Calculated properties

Experimentally, BiOCl (P4/nmm) has a smallest direct gap of 3.5 eV (298 K, optical absorption). HLE17 predicts that matlockite-type bismuth chloride oxide (on the r2SCAN+rVV10 structure) has a calculated minimum direct energy gap of 3.78 eV.
PBEsol gives Na₂CdGe₂S₆ [Cc, No. 9] a calculated minimum direct energy gap of 2.24 eV.
In the lab, TlSbS2 (P-1) shows a smallest direct gap of 1.69 eV (300 K, reflectivity). SCAN predicts that weissbergite (TlSbS2) [P-1] has a calculated minimum direct energy gap of 1.64 eV.
r2SCAN0 predicts that inverse spinel magnesium indium sulfide [Imma, No. 74] (on the r2SCAN structure) has a calculated minimum direct energy gap of 2.96 eV.
Experimentally, Pb5S2I6 (C2/m) has an optical gap of 2.0 eV (approximate value, reflection spectra). r2SCAN+D3 predicts that Pb₅S₂I₆ [C2/m, No. 12] has a calculated minimum direct energy gap of 2.13 eV.
Experiment gives Cu2ZnGeSe4 (I-4) a band gap of 1.38 eV (powder, diffuse reflectance). HSE06 predicts that stannite Cu2ZnGeSe4 [I-42m] has a calculated minimum direct energy gap of 0.88 eV.
HISS gives pyrite-type osmium ditelluride (on the r2SCAN structure) a calculated minimum direct energy gap of 0.70 eV.
revPBE predicts that cobalt(II) titanate [R3̄, No. 148] has a calculated minimum direct energy gap of 0.40 eV.
When Ba2YInSe5 (Cmc21) is measured, the band gap is 2.31 eV (powder, diffuse reflectance). HISS predicts that Ba2YInSe5 [Cmc21] (on the r2SCAN+rVV10 structure) has a calculated minimum direct energy gap of 2.40 eV.
Experiment gives InPS4 (I-4) a band gap of 3.44 eV. LDA gives InPS₄ [I4̄, No. 82] a calculated minimum direct energy gap of 2.31 eV.
In the lab, TlAsS2 (P21/c) shows a band gap of 1.8 eV (lorandite). DD-RSH-CAM with spin-orbit coupling predicts that lorándite TlAsS₂ (on the r2SCAN+rVV10 structure) has a calculated minimum direct energy gap of 2.47 eV.
HSE06 gives NaYTe4O10 [P42/nbc] (on the r2SCAN structure) a calculated minimum direct energy gap of 4.50 eV.
B3LYP gives marcasite-type ruthenium diarsenide [Pnnm, No. 58] a calculated minimum direct energy gap of 1.90 eV.
G0W0 from r2SCAN predicts that wulfenite (lead molybdate) [I4₁/a, No. 88] (on the r2SCAN structure) has a calculated minimum direct energy gap of 4.51 eV.
Experiment gives MgTe (P63mc) a band gap of 3.49 eV (β, wurtzite, direct). HISS gives wurtzite magnesium telluride (on the r2SCAN+rVV10 structure) a calculated minimum direct energy gap of 3.77 eV.
HISS gives n = 2 Ruddlesden–Popper Sr₃Ti₂O₇ (on the r2SCAN structure) a calculated minimum direct energy gap of 4.47 eV.
Experimentally, AgBiP2S6 (P-1) has a band gap of 1.7 eV (powder, 295 K, diffuse reflectance). rVV10 gives AgBiP₂S₆ [P1̄, No. 2] a calculated minimum direct energy gap of 1.27 eV.
HSE06 gives monticellite (calcium magnesium orthosilicate) [Pnma, No. 62] a calculated minimum direct energy gap of 6.52 eV.
r2SCAN+D4 predicts that antifluorite dipotassium oxide has a calculated minimum direct energy gap of 2.81 eV.
PBEsol predicts that Ba₂SmInSe₅ [Cmc2₁, No. 36] (remark: 4f levels left out) has a calculated minimum direct energy gap of 1.01 eV.
PBE0 predicts that CaC2-type barium carbide has a calculated minimum direct energy gap of 4.20 eV.
In experiments on Mg3Al2Si3O12 (Ia-3d), the band gap is 8.7 eV (pyrope, 300 K, normal-incidence specular reflectance). DD-RSH-CAM gives Mg₃Al₂Si₃O₁₂ [Ia3̄d, No. 230] (on the r2SCAN structure) a calculated minimum direct energy gap of 9.30 eV.
r2SCANh gives iridarsenite (iridium diarsenide) a calculated minimum direct energy gap of 1.66 eV.
Measurements on Li2In2GeSe6 (Cc) find a band gap of 2.3 eV (powder). G0W0 from HSE06 predicts that Li₂In₂GeSe₆ [Cc, No. 9] (on the r2SCAN+rVV10 structure) has a calculated minimum direct energy gap of 2.90 eV.